DFT results

PtTe2 (platinum ditelluride) [P-3m1, No. 164] was studied in r²SCAN+rVV10, where its density equals 9.97 g/cm³, its energy above competing phases equals -80 meV/atom, its cohesive energy equals 4.14 eV/atom and its states at Fermi level equals 0.40 per eV per atom. In experiments on it, the density is 10.16 g/cm³ (moncheite). Si-doped GaAs (1.8×10¹⁴ cm⁻³) under +0.3% strain was studied in effective-mass theory with HSE06 parameters and dopant level, in ionisation statistics, where its freeze-out temperature equals 45.6 K. CdTe:Ag ([Ag] = 10^20.7 cm⁻³, growth temperature 300 °C, anion share 0) was studied in our DFT code (r²SCAN), where its log10 of the holes per cm³ equals 15.43, its log10 of the solubility per cm³ equals 12.73 and its supersaturation equals 0.802 eV. Within DFT-r2SCAN, ErBiO3 [Pnma, No. 62] (remark: 4f moments left out) is found to have a net moment of 0.00 μB/atom. Within DD-r²SCANH with spin-orbit coupling, SrCl2·2H2O [C2/c, No. 15] is found to have a calculated band gap of 8.67 eV. MoS2:Nb ([Nb] = 10^20.32 cm⁻³, growth temperature 1100 °C, anion share 0.85) was studied in HSE06 defect energies with mass action (remark: an upper limit), where its log10 of the compensating charge per cm³ equals 12. Within DFT-HSE06, Li2BeH4 (lithium tetrahydroberyllate) [Fd-3m, No. 227] is found to have a calculated band gap of 5.03 eV. K2PtI6 (potassium hexaiodoplatinate(IV)) [P2_1/c, No. 14] was studied in DFT-HSE06, where its calculated least direct gap equals 1.62 eV. When K2PtI6 (P4/mnc) is measured, the band gap is 1.36 eV (powder). LaRu [Pm-3m, No. 221] was studied in DFT-PBE, where its volume equals 22.6 Å³/atom. ThFe2SiP [P4/mmm, No. 123] was studied in DFT-r2SCAN, where its volume equals 15.6 Å³/atom. Within DFT-PBE, ThUAl4 [F-43m, No. 216] is found to have a density of 7.79 g/cm³, an energy above competing phases of 80 meV/atom, a cohesive energy of 4.62 eV/atom and a states at Fermi level of 1.65 per eV per atom. CaPb2I6 [R-3m, No. 166] was studied in rev-vdW-DF2, where its calculated band gap equals 2.28 eV. CdP2O6 (cadmium metaphosphate) [I-4, No. 82] (gap: HSE06, wavelength: 589, thickness: 500) was studied in r²SCAN with independent particles and HSE06's gap, where its electronic permittivity by independent particles equals 2.47. The (001) face of PrNiGe [P4/nmm, No. 129] was studied in RPBE, where its adsorption energy of H by RPBE equals 0.02 eV, its adsorption energy of O by RPBE equals -0.68 eV and its adsorption energy of H less that of O by RPBE equals 0.69 eV. Within our DFT code (PBEsol), GaN: GaN with 3 Be and 2 H added, and 3 Ga removed, in charge state −1, structure 491b73 is found to have an energy from the start of -1.46 eV. Within DFT-r2SCAN, K3VO4 (potassium orthovanadate) [Pnma, No. 62] is found to have a density of 2.88 g/cm³ and a cohesive energy of 4.68 eV/atom. Within DFT-r2SCAN, Nd2ZrC2Se [P6_3/mmc, No. 194] is found to have a bulk modulus of 122 GPa. PtB (platinum monoboride) [P6_3/mmc, No. 194] was studied in DFT-r2SCAN, where its calculated band gap equals 0.00 eV. The (101) face of marcasite-type nickel diselenide was studied in r²SCAN+rVV10, where its surface energy equals 0.61 J/m2. Within DFT-r2SCAN, Mo2S3 (molybdenum sesquisulfide) [P2_1/m, No. 11] is found to have a net moment of 0.03 μB/atom. Within DFT-r2SCAN, TaIrPd2 [R-3m, No. 166] is found to have a density of 16.13 g/cm³, an energy above competing phases of 61 meV/atom, a cohesive energy of 6.33 eV/atom and a states at Fermi level of 0.31 per eV per atom. CuI:S ([S] = 10^16 cm⁻³, growth temperature 350 °C, anion share 0.69) was studied in VASP (PBEsol with hybrid band edges), where its log10 of the holes per cm³ equals 19.05, its acceptor level equals 0.327 eV, its log10 of the compensating charge per cm³ equals 18.18, its log10 of the solubility per cm³ equals 18.19 and its supersaturation equals -0.138 eV. The (10-14) face of TlBO3 [R-3c, No. 167] was studied in HSE06, with the vacuum from r²SCAN+rVV10, where its ionisation energy by HSE06 at the most stable face equals 7.91 eV and its electron affinity by HSE06 equals 5.60 eV. Within our DFT code (PBEsol), AlN: AlN with 2 Ge added, and 2 Al and 1 N removed, in charge state +1, structure 503d86 is found to have an energy from the start of 1.24 eV.